Simulation summary

[r2SCAN] AlB2-type ZrB2: electronic density of states near the Fermi level (within about 0.4 eV) = 0.105 states/eV per atom, isotropic shear modulus μ (Hill approximation) = 239.4 GPa, Young's modulus E in the Hill approximation = 541.0 GPa, elastic tensor component C11 = 580.6 GPa, elastic tensor component C12 = 54.01 GPa, elastic tensor component C13 = 120.5 GPa [lab value: shear modulus = 220 GPa (ceramic, >95% dense), Young's modulus = 503 GPa (hexagonal), C11 = 567.8 GPa (single crystal, 300 K), C12 = 56.9 GPa (single crystal, 300 K), C13 = 120.5 GPa (single crystal, 300 K)]
[HSE06] MgPd3 (R-3m): electronic density of states near the Fermi level (within about 0.4 eV) = 0.604 states/eV per atom, highest zone-center phonon frequency of the computed cell = 246.8 cm⁻¹
[HSE06] Ti3AlC (Pm-3m): electronic density of states near the Fermi level (within about 0.4 eV) = 0.444 states/eV per atom
[PBEsol] Zr2HfB2 (C2/m) (remark: doubtful: it relaxed to a cell whose proportions differ from the given one's by over 8%): electronic density of states near the Fermi level (within about 0.4 eV) = 0.642 states/eV per atom, highest zone-center phonon frequency of the computed cell = 567.4 cm⁻¹
[PBEsol] Ce2Co2Si3Ge3 (C2): electronic density of states near the Fermi level (within about 0.4 eV) = 1.694 states/eV per atom, isotropic shear modulus μ (Hill approximation) = 66.77 GPa, Young's modulus E in the Hill approximation = 169.8 GPa, highest zone-center phonon frequency of the computed cell = 426.5 cm⁻¹, mixing enthalpy with respect to I4mm CeCoGe3 and I4mm CeCoSi3 = 4.899 meV per atom, VRH Poisson's ratio = 0.272
[MGGAC] NiCo5Pt2Ge4 (Fmm2): electronic density of states near the Fermi level (within about 0.4 eV) = 0.380 states/eV per atom, spin polarization ratio near the Fermi energy = -31.43 %, highest spin moment of any atom = 1.619 Bohr magnetons
[LDA] Ta4Nb7Mo (I4/mmm): electronic density of states near the Fermi level (within about 0.4 eV) = 1.257 states/eV per atom
[LDA] SnInNi2 (P-6m2): electronic density of states near the Fermi level (within about 0.4 eV) = 0.498 states/eV per atom
[r2SCAN] Rh2VTa (P4/mmm): electronic density of states near the Fermi level (within about 0.4 eV) = 0.939 states/eV per atom, highest zone-center phonon frequency of the computed cell = 254.9 cm⁻¹, mixing enthalpy with respect to P4/mmm VRh and P4/mmm TaRh = -7.939 meV per atom
[r²SCAN+rVV10] Ga3NiCo2 (P4/mmm): electronic density of states near the Fermi level (within about 0.4 eV) = 0.479 states/eV per atom
[PBEsol+SOC] Fe2Sb2O7 (C2/m), on the lattice of Fe2As2O7: electronic density of states near the Fermi level (within about 0.4 eV) = 0.552 states/eV per atom, highest spin moment of any atom = 3.625 Bohr magnetons, largest magnitude of the atomic orbital moment μL = 0.049 Bohr magnetons
[HSE06] GaZnAg2 (Fmmm): electronic density of states near the Fermi level (within about 0.4 eV) = 0.240 states/eV per atom, highest zone-center phonon frequency of the computed cell = 169.2 cm⁻¹
[PBEsol] Nb5Sn (P2/m) (remark: doubtful: it relaxed to a cell whose proportions differ from the given one's by over 8%): electronic density of states near the Fermi level (within about 0.4 eV) = 0.843 states/eV per atom
[PBEsol] Mo2LaC2 (I4/mmm): electronic density of states near the Fermi level (within about 0.4 eV) = 0.562 states/eV per atom, highest zone-center phonon frequency of the computed cell = 539.1 cm⁻¹
[r²SCAN+SOC] AuPtAg10 (Fmmm): electronic density of states near the Fermi level (within about 0.4 eV) = 0.271 states/eV per atom
[SG4] Sn5Si7 (Cm), at 3 GPa: electronic density of states near the Fermi level (within about 0.4 eV) = 0.161 states/eV per atom